First-principles data

Formula	Symmetry	Method	Formation energy per atom [eV/atom]	observed
NaCl-type holmium monoselenide	-	GGA-PBE	-1.7	-
CaBeO2	P3121	r²SCAN	-3.1	-
BaLaMgScTe$_{5}$	Cmc2$_{1}$	r²SCAN	-1.6	-
YSc$_{2}$TiN$_{4}$	I4/mmm	r²SCAN	-2.0	-
Ni3SiAs5	Pmn21	r²SCAN	-0.2	-
bromine chloride (BrCl)	Pbam	r²SCAN+rVV10	-0.1	-
LaAlTeO$_{6}$	P312	r²SCAN	-2.6	-
BaMn4GeAs2	P4/mmm	r²SCAN	-0.7	-
GdNb$_{4}$C$_{5}$	R$\bar{3}$m	r²SCAN	-0.6	-
Sr5Co2Fe2O11	I4/mmm	r²SCAN	-2.3	-
LiLuSn	F$\bar{4}$3m	r²SCAN	-0.5	-
CsHTeO$_{3}$	P1	r²SCANh	-1.3	-
KCuMgS$_{2}$	I$\bar{4}$m2	r²SCAN	-1.2	-
ZnMn$_{2}$GeN$_{4}$	I$\bar{4}$2m	r²SCAN	-0.3	-
(C$_{4}$H$_{6}$O$_{4}$)(Br$_{2}$)	P$\bar{1}$	r²SCAN+D4	-0.5	-
nickel monoxide (NiO)	Fm$\bar{3}$m	GGA-PBE	-0.6	formation enthalpy -240.6 kJ/mol (298 K, composition NiO1.005)
YHfF$_{7}$	Ama2	r²SCAN	-4.2	-
LiMnNiSn	F$\bar{4}$3m	r²SCAN	-0.3	-
MnBe	Pm$\bar{3}$m	GGA-PBE	-0.1	-
HgMnF$_{6}$	R$\bar{3}$	r²SCAN+rVV10	-2.3	-
MnCuGa	P6$_{3}$/mmc	r²SCAN	-0.2	-
Li$_{4}$Ga$_{3}$H$_{12}$(BH$_{4}$)	Cm	r²SCAN	-0.2	-
La2TeI2	R-3m	optB86b-vdW	-1.5	-
GaSe	P-6m2	GGA-PBE	-0.6	formation enthalpy -159 kJ/mol (298 K)